compound & space group & case & theory & remark & result & experiment \\
\hline
intermetallic TiRu$_{2}$Al$_{3}$ & Pm & - & r²SCAN & - & e-ph coupling constant 0.322; conduction-electron mean free path at 300 K 6.968 nm & - \\
InP$_{2}$O$_{4}$Br & P4/mmm & - & HSE & doubtful & calculated VBM–CBM gap 0.3 eV & - \\
Al5As4Sb & I-4m2 & - & GGA-PBEsol & - & mean atomic volume 24 Å3/atom & - \\
TaSn$_{2}$Se$_{4}$Te$_{2}$ & C2/m & biaxially strained by +0.5% in the (001) plane & rVV10 & - & largest Se–ligand distance in the first coordination shell 2.867 Å; strain perpendicular to the (001) plane -0.562 % & - \\
Fe2SnGe & P4/mmm & - & LDA & without LO-TO splitting & highest phonon wavenumber at q = 0 (without LO–TO splitting) 300 1/cm & - \\
CaCo2Si2 & I4/mmm & +1.2% biaxial strain in the (001) plane & BEEF-vdW & - & N(E) within ~0.2 eV of E$_{F}$ 0.506 states/eV per atom; strain energy 3.253 meV atom⁻¹; mean in-plane stress (negative in compression) 2.772 GPa & - \\
Cd$_{2}$Cs$_{2}$SSe$_{2}$ & C2/m & - & RS-DDH & - & calculated VBM–CBM gap 2.9 eV & - \\
YHfN (yttrium hafnium nitride) & P$\bar{6}$m2 & - & GGA-PBEsol & - & C$_{33}$ 223.5 GPa; C$_{44}$ 53.46 GPa; ν (Hill average) 0.239; longitudinal sound speed in the polycrystalline material 4.949 km/s; polycrystalline transverse sound velocity 2.897 km/s; Debye temperature (elastic) 371.4 K & - \\
intermetallic ScAg$_{4}$ & I4/m & - & r²SCAN & - & mean atomic volume 18 Å3/atom & volume 17.58 Å³/atom (diffraction) \\
InAl2As3 & I-4m2 & on the lattice of InAl2P3 & DD-r2SCANH & - & calculated VBM–CBM gap 2.0 eV & - \\
Al$_{5}$PBi$_{2}$Sb$_{2}$ & R3m & - & GGA-PBEsol & - & mean atomic volume 28 Å3/atom & - \\
CrB$_{4}$ (chromium boride) & Immm & biaxially strained by +0.8% in the (001) plane & PBEsol+DMFT & - & calculated VBM–CBM gap 0.0 eV & - \\
Y$_{2}$Ni$_{2}$Te (yttrium nickel telluride) & P$\bar{6}$m2 & - & LDA & - & N(E) within ~0.2 eV of E$_{F}$ 1.165 states/eV per atom & - \\
TaW$_{2}$B$_{6}$ (tantalum tungsten boride) & R$\bar{3}$m & under uniaxial strain of -1.5% in the [11$\bar{2}$0] direction & WC & - & N(E) within ~0.2 eV of E$_{F}$ 0.305 states/eV per atom & - \\
intermetallic ZrTiAg & P4/nmm & - & r2SCAN+SOC & - & mean atomic volume 19 Å3/atom & - \\
Ba$_{3}$SrNb$_{2}$O$_{9}$ (barium strontium niobium oxide) & P$\bar{3}$m1 & - & SevenNet-0+D3(BJ) (machine-learned potential) & - & softest optical mode frequency at q = 0 (negative if unstable) -92.98 1/cm & - \\
SiTe2 & Ibam & - & HLE17 & - & calculated VBM–CBM gap 0.8 eV & - \\
intermetallic Hf$_{2}$Cr$_{3}$Mn & R$\bar{3}$m & under uniaxial strain of +2.4% in the [11$\bar{2}$0] direction & HSE & - & N(E) within ~0.2 eV of E$_{F}$ 0.417 states/eV per atom; strain energy 3.247 meV atom⁻¹; uniaxial stress (tension positive) 3.542 GPa & - \\
TaZrCN & Pmm2 & - & r2SCAN-L & - & N(E) within ~0.2 eV of E$_{F}$ 0.253 states/eV per atom & - \\
AlGaCdSSe$_{3}$ & P1 & biaxially strained by +1% in the (001) plane & HSE12 & - & mean atomic volume 26 Å3/atom & - \\
InBiSb$_{2}$S$_{6}$ & Cm & external pressure of 2 GPa & rVV10 & - & softest optical mode frequency at q = 0 (negative if unstable) 51.64 1/cm & - \\
InSbGeSe$_{4}$ & R3m & - & vdW-DF2 & doubtful & conduction-band effective mass 0.26 m_e & - \\
intermetallic TiNbGa$_{2}$ & P4/mmm & - & GGA-PBEsol & - & softest optical mode frequency at q = 0 (negative if unstable) 159.1 1/cm; 300 K lattice-scattering resistivity in the basal plane 17.31 micro-ohm cm; e-ph resistivity at 300 K (I ∥ c) 18.79 micro-ohm cm; e-ph coupling constant 0.450; conduction-electron mean free path at 300 K 7.407 nm & - \\
LaAu2Cu2 & I4/mmm & - & GGA-PBEsol & without LO-TO splitting & highest phonon wavenumber at q = 0 (without LO–TO splitting) 178 1/cm & - \\
intermetallic Fe$_{2}$Pd & Fd$\bar{3}$m & - & HSE & doubtful & ΔE$_{f}$ -0.1 eV atom⁻¹ & - \\
MgHg4S3Te2 & R3m & - & PET-MAD-S 1.6 (machine-learned potential) & without LO-TO splitting & highest phonon wavenumber at q = 0 (without LO–TO splitting) 286 1/cm & - \\
TiZn$_{2}$Sb (titanium zinc antimonide) & P4/mmm & - & HSE & - & ΔE$_{f}$ -0.1 eV atom⁻¹ & - \\
Ca2Pd3Si & R-3m & - & SevenNet-0 (machine-learned potential) & - & K$_{0}$ 94 GPa & - \\
RuPtO$_{4}$ (ruthenium platinum oxide) & Cmmm & under biaxial strain of +2.4% in the (001) plane, other dimensions fixed & SevenNet-0 (machine-learned potential) & without LO-TO splitting & highest phonon wavenumber at q = 0 (without LO–TO splitting) 577 1/cm & - \\
intermetallic Ti$_{2}$WCu & P4/mmm & - & r²SCAN & - & intrinsic resistivity at 300 K 31 micro-ohm cm & - \\
CsAuZnSe2 & Cmme & - & HLE17 & - & hole effective mass (harmonic mean over directions) 0.921 m_e & - \\
SrCu$_{2}$Te$_{2}$ (strontium copper telluride) & I4/mmm & under uniaxial strain of +1.2% in the [100] direction & GGA-PBEsol & - & calculated min. direct gap 0.286 eV & - \\